NbMo3O8 (Cmmm, #65) by DFT-PBEsol → formation energy -2.20 eV/atom
Hg2PbSe2Te (Immm) by WC (remark: without LO-TO splitting) → highest zone-center phonon frequency 148 cm-1
TiO2(B) (C2/m), +2% uniaxial strain along [010] by DFT-PBE → hole mass (harmonic mean over directions) 3.600 m_e, energy relative to the unstrained cell 3.225 meV/atom, uniaxial stress, positive in tension 4.402 GPa; vs measured: unstrained TiO2 (anatase, I41/amd): hole mass = 0.8 m_e
cubic SrTiO3 (Pm-3m, #221), +2% (001) biaxial strain, out-of-plane dimension fixed by DFT (LDA) → calculated smallest direct gap 2.012 eV; vs measured: unstrained SrTiO3 (cubic perovskite, Pm-3m): smallest direct gap = 3.75 eV (Γ-Γ)
BiSbTe3 (P21/m), +1% biaxial strain in the (001) plane by HSE03 → calculated smallest direct gap 0.304 eV
Ag2CuAl (I-4m2, #119) by EAM (force field) → lowest optical phonon at the zone centre (negative if imaginary) 127.7 cm⁻¹
CdZnTe2 (P3m1, #156), (0001) in-plane biaxial strain of -1.6% by DFT-PBE → lowest optical phonon at the zone centre (negative if imaginary) 33.37 cm⁻¹
HfZr2Cr (Pmmm, #47) by DFT-PBEsol → volume 19.2 Å³/atom
C15 HfNi2 (Fd-3m) by optB88-vdW → formation energy -0.49 eV/atom
BaBiO2Cl (Cmcm, #63), in the PbBiO2Cl lattice by PET-MAD-S 1.6 (machine-learned potential) → lowest optical phonon at the zone centre (negative if imaginary) 72.21 cm⁻¹
TlSe-type InTlTe2 by PET-MAD-S 1.6 (machine-learned potential) → formation energy -0.51 eV/atom
Zr2CS MAX phase, at 2.5 gigapascals by MACE-MPA-0 (machine-learned potential) → volume 15.3 Å³/atom; vs measured: Zr2CS (P63/mmc) at ambient pressure: volume = 15.12 Å³/atom (diffraction)
Hf2VN3 (I4/mmm, #139) by DFT-PBE → density of states within about 0.2 eV of the Fermi level 0.437 states/eV per atom, spin polarisation near the Fermi level 24.28 %, largest spin moment on one atom 1.320 μB
In2NAs (Pmn21, #31), (001) in-plane biaxial strain of +3.6% by PW91 → mean in-plane stress, positive in tension 4.341 GPa
K2GeAs2 (Ibam) by DFT-PBE → calculated band gap 0.87 eV
Si4C3Ge (Pm) by RPBE → density of states within about 0.2 eV of the Fermi level 0.124 states/eV per atom
cubic TiC, at 5 gigapascals by GFN1-xTB (tight binding) (remark: without LO-TO splitting) → highest zone-center phonon frequency 399 cm-1
Cd2SSe (R3m, #160) by PET-OMat-S (machine-learned potential) (remark: without LO-TO splitting) → highest zone-center phonon frequency 246 cm-1
Pb3GeSn2 (P3m1, #156) by DFT-r2SCAN → volume 36.3 Å³/atom
PbGdV2O5 (P4/mmm, #123) by SCAN → net magnetic moment 1.13 μB/atom
K2PtBr4 (P4/mmm, #123) by DFT-r2SCAN → mean electron effective mass 0.73 m_e
cuprite (Cu2O), (110) in-plane biaxial strain of +1.6% by rigid-ion Morse (force field) → lowest optical phonon at the zone centre (negative if imaginary) -29.79 cm⁻¹
AuBi2Sb2 (Aea2) by MACE-MPA-0 (machine-learned potential) → bulk modulus 56 GPa
CaOsO3 (I4/mcm, #140) by DFT-PBE → density 7.673 g/cm³, mean distance to the nearest neighbour 2.066 Å, lattice constant a 5.612 Å, lattice constant c 7.650 Å, mean distance from the Os site to its 6 nearest neighbours 2.015 Å
Sm6Hf3W4Ni (P63/mmc, #194) by DFT-PBE → formation energy 0.21 eV/atom
SiGe (Pmna), +1.5% shear strain between [100] and [010] by MACE-MPA-0 (machine-learned potential) → lowest optical phonon at the zone centre (negative if imaginary) 87.24 cm⁻¹
Pr3Fe6Ge2 (Im-3m, #229) by DFT-PBE → formation energy -0.13 eV/atom
rocksalt AlP (Fm-3m, #225) by PBE+D3(BJ) → density of states at the Fermi level 0.329 states/eV per atom, mean Fermi velocity 6.460 10⁵ m/s, shear modulus (Hill average) 55.91 GPa, Young's modulus (Hill average) 143.3 GPa, energy relative to the wurtzite structure 203.3 meV/atom, Poisson's ratio (Hill average) 0.282
MgCdSnGeO6 (R3, #146), -2% axial strain in the [1-100] direction by DFT-PBEsol → lattice constant a 5.183 Å, lattice constant c 13.86 Å, density 6.466 g/cm³, mean distance to the nearest neighbour 1.962 Å, shortest distance from Cd to its first shell of neighbours 2.153 Å, longest distance from Cd to its first shell of neighbours 2.165 Å
TaTiGeSi3 (C2) by DFT-PBE → volume 14.9 Å³/atom
Pb2HfNbO6 (P4/mmm, #123), at 9 gigapascals by DFT-PBEsol → volume 13.0 Å³/atom
In5P2As3 (Imm2, #44) by PET-MAD-S 1.6 (machine-learned potential) → elastic Debye temperature 247.6 K